- trigonal Cd2PI in P3m1, (11-20) surface, 6.5-Å-thick slab: DFT-PBEsol electron affinity (EA) 3.87 eV
- rhombohedral Ge3Si5 in R3m, phosphorus atom occupying a silicon lattice site (site 3 of 5), substitution level 1/20: LAK calculated largest E_g near the Fermi energy 0.502 eV, calculated HOMO-LUMO energy gap ΔE_HL 0.000 eV
- monoclinic W2Ta2Ge3Si5 in Pm, neutral germanium vacancy defect (next to 2 Ge, 3 Si, 2 Ta and 3 W), 24-atom supercell, elemental reference states: DFT-PBEsol defect formation enthalpy ΔH_f 2.55 eV
- spinel Cr2CoO4 in Fd-3m: SevenNet-0 (machine-learned potential) (remark: not the ground state) atomic volume 10.9 Å³/atom [experimental value: volume = 10.34 Å³/atom (diffraction)]
- ilmenite-type KSbO3: mBJ (remark: doubtful) harmonic mean of the directional hole effective masses 5.359 m0
- Mo2S3Te in P3m1, neutral S vacancy (site 2 of 3), 24-atom cell: rVV10 (remark: doubtful) net μ_spin per cell 0.124 Bohr magnetons, highest spin moment of any atom 0.033 Bohr magnetons
- M'-TaYO4 in P2/c: DFT-PBE (remark: doubtful: it includes the strain energy of another functional's geometry) E_f -3.31 eV atom⁻¹ [experimental value: formation enthalpy = -2067 kJ/mol (M' monoclinic, powder, 298 K, oxide melt solution calorimetry with literature oxide enthalpies)]
- orthorhombic Zr2HfCN2 in Immm: DFT-PBE DOS within ~0.2 eV of E_F 0.273 states/eV per atom
- triclinic BiSbAs2O10 in P-1: MACE-MPA-0 (machine-learned potential) E_f -1.25 eV atom⁻¹
- orthorhombic Zr4CN in Cmmm: SevenNet-l3i5 (machine-learned potential) E_f -0.91 eV atom⁻¹
- cubic In3Al in Pm-3m: SevenNet-0 (machine-learned potential) atomic volume 25.1 Å³/atom
- trigonal AlGaNP in P3m1, (11-20) surface, 3.5-Å-thick slab: DFT-PBEsol electron affinity (EA) 3.19 eV
- tistarite (Ti2O3), (0001) surface, 4.6-Å-thick slab: DFT-PBEsol average distance from each atom to its closest neighbor 1.866 Å, vertical distance between the film's topmost and bottommost nuclei 2.736 Å, shortest interatomic contact 1.830 Å
- monoclinic Ti2GeSi3 in C2, (100) surface, 6.3-Å-thick slab: DFT-PBE calculated band gap 0.00 eV
- tetragonal AlNiCoTi in P4mm, tungsten atom occupying a titanium lattice site, doped with 12.5% tungsten: DFT-PBE DOS within ~0.4 eV of E_F 0.856 states/eV per atom
- triclinic Sn6S3SeTe2 in P-1, neutral antisite selenium on the sulfur sublattice (site 2 of 2), periodic cell with 24 atoms: DFT (LDA) average nearest-neighbor outward relaxation at the defect site 0.057 Å, maximum atomic displacement in the host lattice 0.059 Å
- ZnSnN2 in P-6m2: DFT-PBEsol (remark: doubtful) DOS within ~0.4 eV of E_F 0.106 states/eV per atom
- SnSSe in Pm, sheet, 2 layers: DFT (LDA) (remark: doubtful) ionisation energy 6.14 eV
- monoclinic Zn8Cd2S8TeSe in Pm: Stillinger-Weber (force field) compression modulus 86 GPa
- orthorhombic ScBaO2I in Cmcm, (100) surface, 6.0-Å-thick slab: revPBE ionisation energy 5.59 eV
- Cd2HgS2Se in P3m1, (11-20) surface, 6.4 Å film: PET-OMAD-S (machine-learned potential) surface energy σ 0.35 J m-2
- HfZr in P-6m2, (11-20) surface, 9.7 Å film: DFT-PBE (remark: doubtful) DOS within ~0.2 eV of E_F 0.912 states/eV per atom
- As2Se3, neutral antisite selenium on the arsenic sublattice in a sheet, periodic cell with 30 atoms: DFT-PBEsol thickness between the outermost atoms 3.340 Å, average nearest-neighbor outward relaxation at the defect site 0.098 Å, maximum atomic displacement in the host lattice 0.343 Å
- tetragonal NiCoV2Si2 in P-4m2, neutral cobalt vacancy defect, periodic cell with 24 atoms: DFT-PBE net μ_spin per cell 0.000 Bohr magnetons, highest spin moment of any atom 0.000 Bohr magnetons
- cubic In2Ge2O7 in Fd-3m, neutral indium vacancy defect, periodic cell with 44 atoms: DFT (LDA) (remark: doubtful) net μ_spin per cell 0.345 Bohr magnetons, highest spin moment of any atom 0.057 Bohr magnetons
- Pb3SnS4 in P4/mmm, I substituting for S (next to 6 Pb), 12.5% I: DFT-PBE cell length a 4.322 Å, c 12.10 Å, avg. dopant–NN distance (6 neighbors) 3.167 Å, per-atom volume change ΔV/V_0 6.131 %
- In2AsBi, atomically thin sheet: DFT (r2SCAN) (remark: doubtful) electron work function 4.29 eV
- orthorhombic TiHfGe2O8 in Immm: hybrid DFT (HSE06) calculated band gap 3.02 eV
- hexagonal WAsBr in P63mc: optB88-vdW harmonic mean of the directional hole effective masses 1.434 m0
- orthorhombic TiSi in Cmmm: LDA (VWN) DOS within ~0.2 eV of E_F 0.566 states/eV per atom, Fermi velocity averaged over the Fermi surface 4.594 10⁵ m/s
- stishovite (SiO2) in P42/mnm, (110) surface, 11.9 Å film: DFT (r2SCAN) electron affinity (EA) 3.54 eV [experimental value: SiO2 (amorphous): electron affinity = 0.9 eV (298 K)]
- rhombohedral YNaF4 in R-3m, scandium atom occupying an yttrium lattice site, substitution level 1/4: DFT (r2SCAN) (remark: doubtful: it includes the strain energy of another functional's geometry) energy of substitution 0.92 eV